DFT results

formula, space group, experiment, theory, result
Mg₂SiS₄, Pna2₁, -, r²SCAN, computed direct band gap 3.28 eV
Nb₂Ru₃SnGe, R3m, -, r²SCAN, computed direct band gap 0.87 eV
RbCaBi, Pnma, -, HSE06, computed direct band gap 1.40 eV
CrUO₆, Ama2, -, r2SCAN+U, computed direct band gap 2.33 eV
BaCa4S5, C2/m, -, r2SCANh, computed direct band gap 3.80 eV; ρ 3.03 g/cc
CsAgCl2, Cmcm, -, HSE06, computed direct band gap 4.25 eV
CdS₂O₇, P2₁/c, -, r2SCANh, computed direct band gap 6.01 eV; ρ 3.42 g/cc; formation energy ΔEcp relative to the most competing phases 10 meV per atom
HgIn₂S₄, Fd3̄m, smallest direct gap = 1.75 eV (optical reflection), HSE06, computed direct band gap 1.78 eV
CsAlTe₂, C2/c, -, PBE, computed direct band gap 2.31 eV
TiGe₂O₆, C2, -, PBE, computed direct band gap 3.82 eV
Ra₂AcTaO₆, C2/m, -, r2SCANh, computed direct band gap 4.96 eV; ρ 9.20 g/cc; formation energy ΔEcp relative to the most competing phases -17 meV per atom
KIn(CN₂)₂, R3̄m, -, HSE06, computed direct band gap 3.72 eV
WSb₂O₆, P1̄, "WSb2O6 (tungstibite, P21212): density = 6.9 g/cm³ (single crystal); WSb2O6 (P-1): band gap = 2.42 eV (nanostructure, UV-vis absorption edge of a suspension), band gap = 2.38 eV (nanostructure, UV-vis absorption edge of a suspension)", r2SCANh, computed direct band gap 2.49 eV; computed band gap in the presence of spin-orbit coupling 2.48 eV; ρ 6.80 g/cc; formation energy ΔEcp relative to the most competing phases -18 meV per atom
CoVO₃, P1̄, -, r2SCAN+U, computed direct band gap 1.36 eV
RhOCl, Pmmn, -, r2SCAN+rVV10, computed direct band gap 0.45 eV
BeAl₂O₄, P3̄m1, "BeAl2O4 (chrysoberyl, Pnma): density = 3.7 g/cm³ (mineral specific gravity); BeAl2O4 (chrysoberyl, Pnma): band gap = 9.0 eV (single crystal)", HSE06, computed direct band gap 8.41 eV; ρ 3.69 g/cc; formation energy ΔEcp relative to the most competing phases 59 meV per atom